First-principles data

According to LDA, Cu2Sn3CdO6 (P4mm) (remark: doubtful) has a largest spin moment on one atom of 0.000 μB. At the PBEsol level, MoTi3Si3Ge (Pm) (+3% (001) biaxial strain, out-of-plane dimension fixed) shows a density of states within about 0.2 eV of the Fermi level of 0.719 states/eV per atom. According to RPBE, anatase-type zirconium(IV) oxide has a static permittivity of 18.6. Experimentally, ZrO2 (phase not stated) has a static permittivity of 25 (gate dielectric). At the PET-OMat-S (machine-learned potential) level, CdY4As4S (R3m) (uniaxial strain ε = +2% along [0001]) shows an energy relative to the unstrained cell of 1.432 meV/atom and a uniaxial stress, positive in tension of 0.720 GPa. At the PBE+D3(BJ) level, ZrHfBr8 (P2) shows a mean distance from the Br site to its first shell of neighbours of 2.647 Å. At the MACE-MPA-0+D3(BJ) (machine-learned potential) level, Al4NPAs2 (I-4) shows an energy of formation of -0.62 eV/atom. At the RPBE level, inverse perovskite PbBa3O shows a volume of 35.3 Å³/atom. Experiment gives it a volume of 32.54 Å³/atom (diffraction). At the PET-OMat-S (machine-learned potential) level, SnSi4C5 (P3m1) (remark: without LO-TO splitting) shows a top optical phonon of 905 cm-1. According to PBEsol, Ni2Pd (P-3m1) has a resistivity times mean free path, ρλ (mean over directions) of 4.742 10⁻¹⁶ Ω m², a resistivity times mean free path, ρλ (in the basal plane) of 4.452 10⁻¹⁶ Ω m², a resistivity times mean free path, ρλ (along c) of 5.453 10⁻¹⁶ Ω m², a Poisson's ratio (Hill average) of 0.317, a longitudinal speed of sound in a polycrystal of 5.660 km/s and a transverse speed of sound in a polycrystal of 2.931 km/s. According to GFN1-xTB (tight binding), Ga4InYN6 (Cm) has a bulk modulus of 93 GPa. According to PBE, Ag11CuSn4 (Pm) (-1% biaxial strain in the (001) plane) has a lattice constant a of 5.166 Å, a lattice constant b of 4.747 Å, a lattice constant c of 12.33 Å, a density of 9.475 g/cm³, a mean distance to the nearest neighbour of 2.925 Å and a shortest distance from Ag to its first shell of neighbours of 2.877 Å. According to PBEsol, SiTiN (Pmn21) (remark: doubtful) has a density of states within about 0.2 eV of the Fermi level of 0.696 states/eV per atom. At the PBE level, Zn2HgCd2S5 (Cm) (uniaxial strain ε = -0.5% along [010]) shows an energy relative to the unstrained cell of 0.134 meV/atom and a uniaxial stress, positive in tension of -0.301 GPa. According to HSE06@PBE, CdHgCs4Te2 (R-3m) ((0001)-plane biaxial strain: +2%) has a computed smallest direct gap of 2.372 eV. At the PBE+D3(BJ) level, GePb3 (P-4m2) (remark: doubtful) shows a mean Fermi velocity of 5.518 10⁵ m/s. According to LDA, TiZrBa2O6 (Fm-3m) (uniaxial strain ε = +3% along [001]) has an energy relative to the unstrained cell of 9.670 meV/atom and a uniaxial stress, positive in tension of 7.782 GPa.